DFT results

Ti$_{2}$NbAl$_{5}$ [No. 123]; RPBE; density of states within about 0.2 eV of the Fermi energy: 0.494 states/eV per atom
GaBP$_{2}$ [No. 156], -2% (0001) biaxial strain; PBEsol; bulk modulus K: 125 GPa
Sc$_{2}$InN$_{3}$ [No. 139], +2.4% strain along the [001] axis, no transverse cell relaxation; PBEsol; strain energy E$_{s}$: 6.124 meV/atom; axial stress under uniaxial loading (tensile positive): 6.958 GPa
fluorite CaF$_{2}$, external pressure of 8 GPa; GW (G0W0@PBE); computed lowest direct band-gap energy E$_{dir}$: 11.49 eV; vs measured: CaF2 (fluorite, Fm-3m) at ambient pressure: smallest direct gap 11.7 eV (single crystal, Γ15-Γ1 interband transition, above exciton peak, reflection spectra)
RhCuTi$_{2}$ [No. 123], constrained to the RhCuAl$_{2}$ lattice; PBEsol; density of states within about 0.2 eV of the Fermi energy: 1.090 states/eV per atom; Drude plasma energy ħω_p averaged over directions: 4.872 eV; ħω_p,ab: 5.136 eV; ω$_{p}$ ∥ c: 4.298 eV; mean ρ$_{0}$ × λ over crystal directions: 7.383 10⁻¹⁶ Ω m²; in-plane ρλ product: 7.104 10⁻¹⁶ Ω m²
Rb2BrCl [P4/mmm]; PBE (remark: doubtful: it includes the strain energy of another functional's geometry); RbCl–RbBr mixing energy (Fm$\bar{3}$m endmembers as reference): 7.804 meV/atom
cubic perovskite KZnF$_{3}$; PBE; polycrystalline shear modulus in the Voigt-Reuss-Hill approximation: 33.20 GPa; VRH-averaged elastic modulus E: 86.24 GPa; C$_{11}$: 118.7 GPa; C$_{12}$: 47.80 GPa; C$_{44}$: 31.78 GPa; vs measured: shear modulus 39.2 GPa (cubic perovskite, 295 K, Hill average of measured single-crystal elastic constants, ultrasonic pulse), C11 134.5 GPa, C12 52.7 GPa, C44 38.1 GPa
TlGaSe$_{2}$ [No. 140]; PBEsol; volume: 25.3 Å3/atom; vs measured: volume 26.01 Å³/atom (diffraction)
MgZnO$_{2}$ [No. 187], -3% (0001) biaxial strain; optB88-vdW; electron effective mass m*: 0.25 m_0
rock salt YSb [No. 225]; BLYP; density of states within about 0.2 eV of the Fermi energy: 0.128 states/eV per atom; Drude plasma energy ħω_p averaged over directions: 2.033 eV; mean ρ$_{0}$ × λ over crystal directions: 75.99 10⁻¹⁶ Ω m²
zinc blende CdS [No. 216]; PBEsol; bulk modulus K: 61 GPa; vs measured: CdS (wurtzite, P63mc): bulk modulus 62 GPa (298 K)
AgAl [P-3m1]; LDA; frequency of the lowest Γ-point optical mode (negative values denote imaginary frequencies): 58.98 cm^-1
Al2SbP [R-3m]; LDA; frequency of the lowest Γ-point optical mode (negative values denote imaginary frequencies): 112.5 cm^-1
hcp Cd, [0001], [11$\bar{2}$0] shear strain component = +1.5%; PBEsol; resistivity ρ at 300 K: 8.1 micro-ohm cm; vs measured: unstrained Cd (P63/mmc): resistivity 6.8 μΩ cm (298 K)
Heusler HfCu$_{2}$Al; PBEsol (remark: without LO-TO splitting); maximum zone-center phonon frequency (no LO-TO splitting): 263 cm^-1
WMoC [No. 109]; PET-OMat-S (machine-learned potential); frequency of the lowest Γ-point optical mode (negative values denote imaginary frequencies): 94.58 cm^-1
delta-TiH$_{2}$; PBEsol; unit cell dimension a: 4.376 Å; ρ: 3.954 g/cm3; average nearest-neighbor distance ⟨d$_{NN}$⟩: 1.895 Å; shortest Ti–X distance (X in the first shell): 1.895 Å; maximum first-shell bond length around titanium: 1.895 Å; vs measured: a = 4.44 Å (fcc, made by self-propagating combustion synthesis, X-ray diffraction), density 3.738 g/cm³ (fcc, X-ray density)
rock salt ScSb [No. 225]; PBE; volume: 25.5 Å3/atom; vs measured: volume 25.14 Å³/atom (diffraction)
ScAlN$_{2}$ [No. 166]; PBEsol (remark: without LO-TO splitting); maximum zone-center phonon frequency (no LO-TO splitting): 681 cm^-1
rock salt RbH; PET-OMAD-S (machine-learned potential); polycrystalline shear modulus in the Voigt-Reuss-Hill approximation: 9.05 GPa; VRH-averaged elastic modulus E: 22.69 GPa; C$_{11}$: 30.86 GPa; C$_{12}$: 7.51 GPa; C$_{44}$: 7.63 GPa; highest Γ-point phonon frequency of the simulation cell: 697.1 cm^-1
2H-SiC, -1.6% (11$\bar{2}$0) biaxial strain; r2SCAN+D4; strain energy E$_{s}$: 10.18 meV/atom; average in-plane stress (σ$_{xx}$ + σ$_{yy}$)/2 (tensile > 0): -9.805 GPa
wurtzite GaN [P63mc], +1.5% biaxial strain in the (0001) plane; PET-OMAD-S (machine-learned potential); volume: 11.6 Å3/atom; vs measured: unstrained GaN (P63mc): volume 11.52 Å³/atom (diffraction)
AlB2-type TiB$_{2}$ [No. 191]; PBEsol; frequency of the lowest Γ-point optical mode (negative values denote imaginary frequencies): 525.7 cm^-1; ab-plane electron-phonon resistivity at 300 K: 6.002 micro-ohm cm; ρ$_{c}$ (phonon-limited, 300 K): 7.564 micro-ohm cm; electron-phonon interaction constant lambda: 0.115; electron mean free path at 300 K: 41.11 nm; vs measured: resistivity 6.7 μΩ cm (single crystal, 298 K, 16.5 and 90 deg from growth axis), resistivity 6.5 μΩ cm (single crystal, along c, 293 K)
chalcopyrite Ga$_{2}$PAs [No. 122]; PBEsol (remark: doubtful: the result may have an error that comes from the set-up or the analysis); bulk modulus K: 69 GPa
MgCN$_{2}$ [No. 166]; BLYP; volume: 11.4 Å3/atom
KBa3 [Fm-3m]; PET-OMAD-S (machine-learned potential); mixing enthalpy (reference states: K and Ba, both in space group Im$\bar{3}$m): 98.59 meV/atom
InP, -2% (110) biaxial strain; GFN1-xTB (tight binding); volume: 26.1 Å3/atom; vs measured: unstrained InP (F-43m): volume 25.27 Å³/atom (diffraction)
AgTaW2 [Cmm2]; PET-OMat-S (machine-learned potential) (remark: doubtful: the cell is unstable against strain in DFT); polycrystalline shear modulus in the Voigt-Reuss-Hill approximation: 33.24 GPa; VRH-averaged elastic modulus E: 94.23 GPa; Poisson's ratio (Voigt–Reuss–Hill average): 0.418; polycrystalline longitudinal elastic wave velocity v$_{l}$: 3.825 km s⁻¹; transverse wave speed c$_{T}$ in a polycrystalline solid: 1.438 km s⁻¹; Debye temperature from elastic constants: 189.1 K
m-ZrO$_{2}$, external pressure of 3 GPa; TASK (remark: doubtful); reciprocal of the direction-averaged inverse hole effective mass: 2.366 m_0
Nb2C [P-3m1], at 6 GPa; PBEsol; in-plane ρλ product: 16.88 10⁻¹⁶ Ω m²; c-axis resistivity–mean free path product: 16.61 10⁻¹⁶ Ω m²
layered LiCoO₂, -2% biaxial strain in the (10-10) plane; PBEsol; frequency of the lowest Γ-point optical mode (negative values denote imaginary frequencies): 252.8 cm^-1; average κ$_{L}$ at 300 K: 34.16 W/m·K; κ$_{ph}$(300 K) perpendicular to the c axis: 46.66 W/m·K; average κ$_{L}$ at 300 K (isotopically pure): 34.90 W/m·K; vs measured: unstrained LiCoO2 (R-3m): thermal conductivity 4 W/(m K) (polycrystal, 280 K, steady-state)
AlB2N2P [P3m1], -3% biaxial strain in the (0001) plane; r2SCAN; unit cell dimension a: 2.898 Å; lattice parameter c: 7.490 Å; ρ: 3.280 g/cm3; average nearest-neighbor distance ⟨d$_{NN}$⟩: 1.643 Å; shortest Al–X distance (X in the first shell): 1.817 Å; maximum first-shell bond length around aluminum: 1.817 Å